First-principles data

compound & space group & case & method & remark & result & experiment \\
\hline
ZrTaCSi & #160 & - & PET-OMat-S (machine-learned potential) & - & average volume per atom 15.1 Å³/atom & - \\
L12 TaIr3 & Pm-3m & +1.5% biaxial strain in the (001) plane & CHGNet 0.3.0 (machine-learned potential) & - & average volume per atom 15.2 Å³/atom & unstrained TaIr3 (Pm-3m): volume = 14.70 Å³/atom (diffraction) \\
Hf3TiO8 & Immm & +1.5% biaxial strain in the (001) plane & DFT (PBEsol) & - & average volume per atom 12.1 Å³/atom & - \\
W2MoSi6 & #21 & (100)-plane biaxial strain: -2.4% & PET-OMat-S (machine-learned potential) & without LO-TO splitting & highest Γ-point phonon frequency 447 cm⁻¹ & - \\
EuMn4Al8 & #139 & - & PBE+U & - & lattice parameter a 8.952 Å; unit cell dimension c 5.065 Å & - \\
CaZn2Sb2 & #164 & - & PET-MAD-S 1.6 (machine-learned potential) & - & lowest zone-center optical phonon frequency (negative if imaginary) 53.61 cm⁻¹ & - \\
W2SSe3 & P2/m & +2% biaxial strain in the (001) plane, other dimensions held & optB88-vdW & - & energy difference ΔE with respect to the unstrained lattice 11.67 meV atom⁻¹; mean in-plane stress σ_∥ (positive = tensile) 4.333 GPa & - \\
MnFe2Pt2Ni7 & #47 & lattice fixed to that of MnFe2Co2Ni7 & DFT (PBE) & - & avg. NN distance r_NN 2.467 Å; mean distance between the platinum site and the 12 closest atoms 2.536 Å & - \\
Ca2Y2CBi2 & #187 & - & AM05 & doubtful & N(E) within ~0.2 eV of E_F 0.132 states/eV per atom & - \\
γ-CuBr & F-43m & - & PBE+U & - & hole conductivity effective mass (directional harmonic mean) 0.628 m_e; Hill-averaged shear modulus G_H 11.64 GPa; Hill-averaged Young's modulus 31.55 GPa; elastic constant C11 44.92 GPa; elastic constant C12 32.04 GPa & hole mass = 1.4 m_e (weighted average), C11 = 43.5 GPa, C12 = 34.9 GPa \\
InGaSe2 & #164 & - & PBE+D3(BJ) & - & hole conductivity effective mass (directional harmonic mean) 0.139 m_e; Hill-averaged shear modulus G_H 16.00 GPa; Hill-averaged Young's modulus 40.35 GPa; elastic constant C11 73.87 GPa; elastic constant C12 22.40 GPa & - \\
Ga4TeSeS2 & #156 & - & PBE+D3(BJ) & - & average volume per atom 24.3 Å³/atom & - \\
CoAgGe2 & #31 & - & PET-OMat-S (machine-learned potential) & - & average volume per atom 16.9 Å³/atom & - \\
rock-salt LiCl & - & -2% axial strain in the [111] direction & r2SCAN meta-GGA & doubtful; without LO-TO splitting & highest Γ-point phonon frequency 218 cm⁻¹ & LiCl (Fm-3m): highest zone-centre phonon = 201 cm⁻¹ (film, far-infrared transmission) \\
ZnAl4 & #68 & - & r2SCAN meta-GGA & - & calculated bandgap energy 0.00 eV & - \\
PbSiGe2 & #156 & - & PET-OMAD-S (machine-learned potential) & - & Hill-averaged shear modulus G_H 22.17 GPa; Hill-averaged Young's modulus 58.49 GPa; elastic constant C11 86.60 GPa; elastic constant C12 37.20 GPa; elastic constant C13 34.93 GPa; elastic constant C33 98.80 GPa & - \\
MgAg & #166 & (0001)-plane biaxial strain: -3% & r²SCAN+D4 & - & calculated bandgap energy 0.00 eV & unstrained MgAg (Pm-3m): band gap = 0 eV (metallic, no gap) \\
wurtzite AlAs & P63mc & - & r2SCAN meta-GGA & - & elastic constant C33 162.6 GPa; elastic constant C44 36.07 GPa; isotropic Poisson ratio (VRH) 0.259; empirically estimated Vickers hardness 6.645 GPa; isotropic aggregate V_P 6.048 km s⁻¹; aggregate shear-wave velocity V_S 3.449 km s⁻¹ & AlAs (F-43m): longitudinal speed of sound = 5.7 km/s (approximate, derived from GaAs/AlAs superlattice line frequencies with elastic model, along growth axis, Raman folded acoustic phonons); AlAs (zincblende, F-43m): Poisson's ratio = 0.3, Vickers hardness = 5 GPa \\
W3AlC2 & #194 & (0001)-plane biaxial strain: +1.5% & DFT-LDA & - & strain perpendicular to the (0001) plane -1.361 % & - \\
PtNi3Al4 & P4/mmm & +1.8% shear strain between [001] and [110] & r2SCAN meta-GGA & - & N(E) within ~0.2 eV of E_F 0.395 states/eV per atom; energy difference ΔE with respect to the unstrained lattice 1.342 meV atom⁻¹; shear stress component 2.011 GPa & - \\
AgBiCl4 & - & isolated sheet, uniaxial ε = +2% along the shortest lattice translation & DFT (PBEsol) & doubtful & hole conductivity effective mass (directional harmonic mean) 1.340 m_e & - \\
Y3Si6N11 & P4bm & at 4.5 GPa & HSE06@PBE & - & calculated smallest direct gap 4.514 eV & - \\
Mg2ZrTiO6 & R3 & - & DFT (PBEsol) & - & formation energy -3.07 eV atom⁻¹ & - \\
SrIn2SbP & #186 & lattice fixed to that of CaIn2SbP & DFT (PBE) & - & K_0 52 GPa & - \\